silver indium oxide (No. 166) (under 20 GPa pressure) was studied in PBE (remark: doubtful), where its density of states within about 0.2 eV of the Fermi energy equals 0.083 states/eV per atom.

Within r2SCAN, Cr3TaCN3 (P3m1) (remark: without LO-TO splitting) is found to have a highest Γ-point phonon frequency of 745 cm⁻¹.

Within r2SCAN, chalcopyrite AgGaSe2 (I-42d) is found to have a ρ_calc of 5.599 g/cc, an average nearest-neighbor distance ⟨d_NN⟩ of 2.480 Å, an a of 6.011 Å, a length of lattice vector c of 11.02 Å and an average Se-site bond length (4 nearest neighbors) of 2.537 Å. In the lab, AgGaSe2 (I-42d) shows a density of 5.84 g/cm³ (chalcopyrite, X-ray) and a = 5.985, c = 10.9 Å (chalcopyrite, 298 K).

Y₂Sc₂InN₅ (No. 160) (under biaxial strain of -4.5% in the (112̄0) plane, other dimensions fixed) was studied in PBE, where its harmonic mean of the directional hole effective masses equals 0.417 m_0, its E_strain equals 79.40 meV atom⁻¹ and its half-trace of the in-plane stress tensor (compression negative) equals -23.69 GPa.

Within LDA, a sheet of InGaS2 is found to have a calculated E_gap of 2.14 eV.

Ta4AlTe4Se4 (F-43m) was studied in PET-MAD-S 1.6 (machine-learned potential), where its min. optical phonon freq. at Γ (imag. as negative) equals 45.83 cm⁻¹.

Within r2SCAN, titanium monosilicide (No. 225) is found to have a density of states within about 0.2 eV of the Fermi energy of 0.242 states/eV per atom and a mean carrier speed at the Fermi energy of 3.707 10⁵ m/s.

Zn5Ge (R32) (+0.75% biaxial strain in the (0001) plane) was studied in PBE, where its a equals 4.526 Å, its length of lattice vector c equals 17.28 Å, its ρ_calc equals 6.493 g/cc, its average nearest-neighbor distance ⟨d_NN⟩ equals 2.636 Å, its shortest Ge–X distance (X in the first shell) equals 2.680 Å and its distance from germanium to the furthest atom in its first coordination sphere equals 2.680 Å.

Within rSCAN, MnPd₂Sb (No. 123) (spin polarisation off) is found to have an average volume per atom of 15.2 Å³ per atom. In the lab, MnPd2Sb (Fm-3m) shows a volume of 16.57 Å³/atom (diffraction).

Within PBEsol, K₂TaSbO₆ (No. 123) is found to have an average electron effective mass of 0.24 m_0.

Ge₂CO₂ (No. 119) was studied in LDA, where its C13 equals 53.01 GPa, its C33 equals 62.15 GPa and its C44 equals 47.24 GPa.

ordered ZnSe₀.₅Te₀.₅ (No. 156) was studied in LDA, where its C13 equals 35.05 GPa, its C33 equals 121.0 GPa and its C44 equals 22.58 GPa.

Within rev-vdW-DF2, LuSBr (No. 59) is found to have a calculated smallest direct gap of 2.749 eV.

AgGaSeTe (No. 160) was studied in PBE+D3(BJ), where its heat of formation equals 0.00 eV atom⁻¹.

Within RPBE, TaAl₂ (No. 180) is found to have an average volume per atom of 17.2 Å³ per atom.

ZnAlPS (No. 160) was studied in PET-OMAD-S (machine-learned potential), where its C44 equals 35.74 GPa.